Simulation summary

## Li2H2OSe in Pm
GGA-PBEsol results
remark: doubtful: it includes the strain energy of another functional's geometry
energy of formation: -1.02 eV per atom

## NiIr2Pd3Si3 in Pm
DFT-LDA results
density of states within about 0.2 eV of the Fermi level: 0.503 states/eV per atom

## BAl2AsSb2 in P3m1
GGA-PBE results
energy of formation: 0.04 eV per atom

## Zr2OsCu in P4/mmm, +0.8% uniaxial strain along [110]
SevenNet-l3i5 (machine-learned potential) results
energy relative to the unstrained cell: 0.402 meV/atom
uniaxial stress, positive in tension: 0.912 GPa

## BC2N in Pmm2, (100) biaxial strain, ε = -2.25%
GGA-PBE results
energy relative to the unstrained cell: 20.10 meV/atom
mean in-plane stress, positive in tension: -24.62 GPa

## ordered Sn0.25Si0.75 in R3m
WC results
volume: 23.3 Å³ per atom

## NiPtFe in P3m1, (0001) biaxial strain, ε = +3%
EAM (force field) results
energy relative to the unstrained cell: 19.99 meV/atom
mean in-plane stress, positive in tension: 8.348 GPa

## cubic double perovskite MoMnSr2O6
GGA-PBEsol results
density of states within about 0.2 eV of the Fermi level: 0.259 states/eV per atom
spin polarisation near the Fermi level: -56.92 %
largest spin moment on one atom: 1.698 μB
lab value: MoMnSr2O6 (P21/c): ordered moment 4.17 μB (for Mn, 1.8 K, neutron powder diffraction)